CdHg3TeSe3 (space group Cm)
functional: DFT-LDA
formation enthalpy: -0.26 eV atom⁻¹

MgSiO3 (space group C2/m), +1.6% biaxial strain in the (001) plane
functional: GGA-PBEsol
computed direct band gap: 4.521 eV
observed: unstrained MgSiO3 (enstatite, Pbca): band gap = 8.8 eV (300 K, normal-incidence specular reflectance)

LaNiGa3 (space group I-4m2)
functional: r2SCAN meta-GGA
remark: without LO-TO splitting
highest optical phonon frequency at Γ: 232 cm-1

h-BN (space group P63/mmc), +1.5% uniaxial strain along [1-100]
functional: DFT-LDA
remark: without LO-TO splitting
highest optical phonon frequency at Γ: 1369 cm-1
observed: unstrained BN (hexagonal, P63/mmc): highest zone-centre phonon = 1370 cm⁻¹ (Lorentz oscillator parameters from literature infrared data)